{"formula": "K2NiF4-type Ba2PbO4", "experiment": "density = 7.34 g/cm³ (tetragonal)", "xc": "r2SCAN0", "calculated minimum vertical gap between the valence and conduction bands [eV]": 4.44, "ρ [g cm⁻³]": 7.47, "energy relative to competing phases [meV/atom]": -27}
{"formula": "Ca3TeO6", "sg": "P21/c", "xc": "HSE06 hybrid DFT", "calculated minimum vertical gap between the valence and conduction bands [eV]": 5.74}
{"formula": "Li7Ti12NbO30", "sg": "R3", "xc": "r2SCANh", "calculated minimum vertical gap between the valence and conduction bands [eV]": 4.11, "calculated energy gap including spin-orbit interaction [eV]": 4.08, "ρ [g cm⁻³]": 3.85, "energy relative to competing phases [meV/atom]": 28}
{"formula": "BaCa2P2", "sg": "P-3m1, No. 164", "xc": "HSE06 hybrid DFT", "calculated minimum vertical gap between the valence and conduction bands [eV]": 2.25, "calculated energy gap including spin-orbit interaction [eV]": 2.16}
{"formula": "BiAl(BO3)2", "sg": "R-3", "xc": "r2SCAN0", "calculated minimum vertical gap between the valence and conduction bands [eV]": 6.91, "ρ [g cm⁻³]": 5.86, "energy relative to competing phases [meV/atom]": 15}
{"formula": "CaAl2S4", "sg": "R-3m, No. 166", "experiment": "CaAl2S4 (Fddd): optical gap = 4.83 eV (at 13 K, by optical absorption, on a single crystal)", "xc": "HSE06 hybrid DFT", "calculated minimum vertical gap between the valence and conduction bands [eV]": 2.69}
{"formula": "CaLaFeMoO6", "sg": "P2_1, No. 4", "xc": "r2SCAN+U", "calculated minimum vertical gap between the valence and conduction bands [eV]": 1.13, "calculated energy gap including spin-orbit interaction [eV]": 1.01}
{"formula": "MgCd2O3", "sg": "P-3m1, No. 164", "xc": "HSEsol", "calculated minimum vertical gap between the valence and conduction bands [eV]": 2.15, "ρ [g cm⁻³]": 7.17, "energy relative to competing phases [meV/atom]": 50}
{"formula": "Nd4B4O11F2", "sg": "C2/c", "xc": "HSE06 hybrid DFT", "remark": "4f levels left out", "calculated minimum vertical gap between the valence and conduction bands [eV]": 7.01, "calculated energy gap including spin-orbit interaction [eV]": 6.87}
{"formula": "Ba4Ta2O9", "sg": "P-62m, No. 189", "xc": "r2SCANh", "calculated minimum vertical gap between the valence and conduction bands [eV]": 4.81, "calculated energy gap including spin-orbit interaction [eV]": 4.77, "ρ [g cm⁻³]": 6.76, "energy relative to competing phases [meV/atom]": 21}
{"formula": "AgCuCdSiSe4", "sg": "I-4, No. 82", "xc": "HSE06+D3", "calculated minimum vertical gap between the valence and conduction bands [eV]": 1.54, "calculated energy gap including spin-orbit interaction [eV]": 1.47, "ρ [g cm⁻³]": 5.64, "energy relative to competing phases [meV/atom]": 15}
{"formula": "CuHg2AlSe4", "sg": "I-42m, No. 121", "xc": "HSE06 hybrid DFT", "calculated minimum vertical gap between the valence and conduction bands [eV]": 0.87}